First-principles data

| Compound | Symmetry | Case | observed | Method | Remark | Result |
|---|---|---|---|---|---|---|
| CaAl2Te4 | Cccm, #66 | - | - | AM05 | doubtful | hole mass (harmonic mean over directions) 0.475 m_e |
| BeHg3TeS3 | R3m, #160 | - | - | DFT-PBEsol | - | bulk modulus 57 GPa |
| Sn3CSi | R3m | - | - | DFT-PBEsol | - | energy of formation 0.5 eV/atom |
| ZrIr2Pd | P4/mmm | - | - | HSE12s | - | bulk modulus 265 GPa |
| MgCdO2 | R-3m | - | - | DFT-HSE06 | - | theoretical band gap 2.9 eV |
| ZrTe2S6 | C2/m, #12 | -2% isotropic strain within the (001) plane | - | HSE06+D3(BJ) | - | theoretical smallest direct gap 1.216 eV; energy relative to the unstrained cell 5.071 meV/atom; mean in-plane stress, positive in tension -1.868 GPa |
| ZnCu2SiS4 | Pmn21, #31 | - | band gap 2.94 eV (orthorhombic, wurtzite-derived) | DFT-HSE06 | - | theoretical band gap 2.7 eV |
| BeHgZnTe3 | Imm2, #44 | - | - | PET-OMat-S (machine-learned potential) | - | volume 29 Å³/atom |
| As5P3 | P3m1, #156 | uniaxial strain ∥ [11-20]: +3% | - | rVV10 | without LO-TO splitting | top optical phonon 367 cm-1 |
| CaAg2GeS4 | I222, #23 | - | - | DFT-r2SCAN | - | theoretical smallest direct gap 0.904 eV |
| Sr2LuAsO6 | Fm-3m, #225 | - | - | BLYP | - | static permittivity 38 |
| AlGaTe3 | P21/m, #11 | - | - | r2SCAN+D3(BJ) | - | lowest optical phonon at the zone centre (negative if imaginary) 17.20 cm⁻¹ |
| LiTi2C | R3m, #160 | - | - | DFT-r2SCAN | - | lowest optical phonon at the zone centre (negative if imaginary) 121.6 cm⁻¹ |
| TaGa2Al3 | P-4m2 | on the lattice of HfGa2Al3 | - | DFT (LDA) | - | density of states within about 0.2 eV of the Fermi level 0.422 states/eV per atom |
| LiNbOsSn | F-43m, #216 | - | - | DFT-r2SCAN | - | energy of formation -0.4 eV/atom |
| RbScIn2Cl6 | R3, #146 | - | - | DFT-PBEsol | - | bulk modulus 15 GPa |
| stannite CuZn2InS4 | - | - | - | DFT-PBEsol | - | lowest optical phonon at the zone centre (negative if imaginary) 81.21 cm⁻¹; mean lattice thermal conductivity at 300 K 15.90 W/(m K); lattice thermal conductivity across the c axis at 300 K 15.89 W/(m K); lattice thermal conductivity along the c axis at 300 K 15.93 W/(m K); mean lattice thermal conductivity at 300 K with a single isotope of each element 16.28 W/(m K) |
| Ta2Nb2Mo3Pt | Pmmm, #47 | - | - | MACE-MPA-0 (machine-learned potential) | - | transverse speed of sound in a polycrystal 2.555 km/s; elastic Debye temperature 333.2 K |
| Zn2SiO4 | I-42d | at 9 GPa | Zn2SiO4 (willemite) at ambient pressure: static permittivity 6.6 (ceramic, millimeter-wave frequency) | DFT-PBEsol | - | static permittivity 11 |
| Cs3KLi2P2 | Pm | +1.12% shear strain between [001] and [010] | - | DFT-r2SCAN | - | energy relative to the unstrained cell 0.107 meV/atom; shear stress 0.090 GPa |
| stannite Ag2CdGeSe4 | I-42m | - | - | vdW-DF2 | - | energy of formation -0.3 eV/atom |
| Cd3Te2Cl2 | I213, #199 | - | - | PBE0-1/3+SOC | - | Poisson's ratio (Hill average) 0.313; longitudinal speed of sound in a polycrystal 2.281 km/s; transverse speed of sound in a polycrystal 1.190 km/s; elastic Debye temperature 126.6 K |
| LaMn2Si2 | I4/mmm, #139 | - | volume 17.96 Å³/atom (diffraction) | vdW-DF-cx | - | volume 17 Å³/atom |
| ScAu4Zn3 | P4/mmm, #123 | - | - | PET-OMAD-S (machine-learned potential) | - | energy of formation -0.4 eV/atom |
| MgSc2In | Fm-3m, #225 | - | - | PET-OMAD-S (machine-learned potential) | - | shear modulus (Hill average) 25.48 GPa; Young's modulus (Hill average) 66.89 GPa; elastic constant C11 66.20 GPa; elastic constant C12 56.09 GPa; elastic constant C44 62.77 GPa; Poisson's ratio (Hill average) 0.312 |
| PbSb2O6-type calcium metaantimonate | P-31m, #162 | -4.5% isotropic strain within the (0001) plane | - | rev-vdW-DF2 | - | energy relative to the unstrained cell 55.24 meV/atom; mean in-plane stress, positive in tension -14.82 GPa |
| InAl2As3 | I-4m2, #119 | - | - | DFT-r2SCAN | - | lowest optical phonon at the zone centre (negative if imaginary) 68.54 cm⁻¹ |
| rock salt zinc monoxide | - | +0.75% isotropic strain within the (110) plane | - | DFT-r2SCAN | - | energy relative to the unstrained cell 1.072 meV/atom; mean in-plane stress, positive in tension 2.290 GPa |
| Al2PAs | R3m, #160 | +0.75% isotropic strain within the (0001) plane | - | PBEsol on HSE06 bands+SOC | - | electron mobility at 300 K (mean over directions) 456.1 cm²/(V s); electron mobility at 300 K (in the strained plane, on average) 474.5 cm²/(V s); electron mobility at 300 K (normal to the strained plane) 419.3 cm²/(V s) |
| TiZrCu2 | P4mm, #99 | fixed HfZrCu2 cell | - | DFT-HSE06 | - | theoretical band gap 0.0 eV |
| CaPbTe2 | P4/mmm, #123 | - | - | DFT-PBEsol | - | energy of formation -1.0 eV/atom |
| BaPbHf2O6 | Imm2, #44 | - | - | RS-DDH+SOC | - | theoretical smallest direct gap 5.101 eV |